Calculations on WMo3S8 (space group No. 187) with r²SCAN+D3(BJ) (remark: without LO-TO splitting) yield a maximum zone-center phonon frequency (no LO-TO splitting) of 476 1/cm.
Calculations on Au2TiSe3 (space group Imm2) with GGA-PBEsol (remark: without LO-TO splitting) yield a maximum zone-center phonon frequency (no LO-TO splitting) of 332 1/cm.
With r²SCAN, we obtain for RbMgAgTe2 (space group I-4m2) (remark: without LO-TO splitting) a maximum zone-center phonon frequency (no LO-TO splitting) of 251 1/cm.
In experiments on BaO2 (I4/mmm), the highest zone-centre phonon is 843 cm⁻¹ (powder, Raman). With vdW-DF2, we obtain for BaO2 (space group No. 71) (remark: without LO-TO splitting) a maximum zone-center phonon frequency (no LO-TO splitting) of 742 1/cm.